DFT results

Hf<sub>2</sub>N<sub>2</sub>S (space group P6<sub>3</sub>/mmc, No. 194) by HSE06@PBE → calculated smallest direct gap 2.963 eV
C<sub>7</sub>Si (space group P-43m, No. 215) by DFT (LDA) → hole mass (harmonic mean over directions) 0.419 m_e
Mo<sub>2</sub>TaTi (space group Cmm2, No. 35) by MACE-MPA-0 (machine-learned potential) (remark: without LO-TO splitting) → highest zone-center phonon frequency 211 cm-1
NaCl (space group F-43m) by DFT-PBEsol (remark: doubtful: it includes the strain energy of another functional's geometry) → energy relative to the rocksalt structure 101.5 meV/atom
Bi<sub>2</sub>SSb<sub>2</sub>Te<sub>5</sub>, freestanding sheet by optB88-vdW → formation energy -0.14 eV/atom
AsBCa (space group C2/m, No. 12), (001) biaxial strain, ε = -3.6% by AM05 → density of states within about 0.2 eV of the Fermi level 0.666 states/eV per atom
AlB<sub>4</sub>Zr (space group Pmmm, No. 47) by DFT-PBE → lattice constant a 3.112 Å, lattice constant b 3.424 Å, lattice constant c 5.321 Å, density 4.729 g/cm³, mean distance to the nearest neighbour 1.990 Å, shortest distance from Zr to its first shell of neighbours 2.483 Å
BaTe<sub>6</sub>Zr (space group Amm2, No. 38), (001) biaxial strain, ε = -1.5% by DFT-PBE → calculated band gap 0.00 eV
Al4SbAs3 (space group Pmm2) by DFT-r2SCAN → shear modulus (Hill average) 41.36 GPa, Young's modulus (Hill average) 103.7 GPa, Poisson's ratio (Hill average) 0.253, Vickers hardness (empirical estimate) 6.245 GPa, longitudinal speed of sound in a polycrystal 5.690 km/s
spinel N<sub>4</sub>Zr<sub>3</sub> by DFT-PBEsol (remark: doubtful) → elastic constant C12 175.9 GPa, Poisson's ratio (Hill average) 0.328, longitudinal speed of sound in a polycrystal 7.508 km/s
Ba<sub>3</sub>O<sub>4</sub>Sn, freestanding sheet, uniaxial strain ε<sub>xx</sub> = +2%, x ∥ shortest lattice vector by DFT-PBE (remark: doubtful) → electron affinity 2.86 eV
CrMoO<sub>6</sub>, freestanding sheet by HSEsol (remark: doubtful) → electron affinity 7.43 eV
Ba<sub>2</sub>InO<sub>6</sub>V (space group P4/mmm, No. 123) by DFT-r2SCAN → volume 13.7 Å³/atom
NaNbO<sub>3</sub> (space group R3c, No. 161) by SevenNet-0 (machine-learned potential) → volume 12.6 Å³/atom; vs measured: volume = 11.93 Å³/atom (84 K, diffraction)
NiO (space group R-3m), +2% biaxial strain in the (0001) plane by DFT-PBEsol → strain normal to the (0001) plane -2.570 %
CrMo<sub>2</sub>Zr (space group P2/m, No. 10) by DFT-PBE (remark: without LO-TO splitting) → highest zone-center phonon frequency 253 cm-1
GeO<sub>6</sub>PbSiSr (space group Pmmm, No. 47), (001) plane strained biaxially by +3%, remaining dimensions unchanged by PET-OMAD-S (machine-learned potential) → energy relative to the unstrained cell 26.45 meV/atom, mean in-plane stress, positive in tension 12.38 GPa
chalcopyrite CuGaTe2 (space group I-42d), +1.6% biaxial strain in the (001) plane, other dimensions held by PET-OMAD-S (machine-learned potential) (remark: without LO-TO splitting) → highest zone-center phonon frequency 192 cm-1
AgAlSSe (space group R3m, No. 160) by DFT-PBE → volume 24.1 Å³/atom
MoNbS<sub>8</sub>W<sub>2</sub> (space group Pmm2, No. 25), (010) biaxial strain, ε = -1% by PBE+D3(BJ) → volume 17.3 Å³/atom
calcite-type manganese carbonate by PBE+U → transverse speed of sound in a polycrystal 3.507 km/s, elastic Debye temperature 530.6 K
Al<sub>2</sub>GePd<sub>9</sub> (space group P-3m1, No. 164) by DFT-PBEsol → volume 14.3 Å³/atom
erbium cobalt gallium sulfide (Er3CoGaS7) (space group P63) by DFT-PBE → volume 19.9 Å³/atom
Zn3Bi2 (space group Pn-3m), at 1.5 GPa by PW91 → volume 27.1 Å³/atom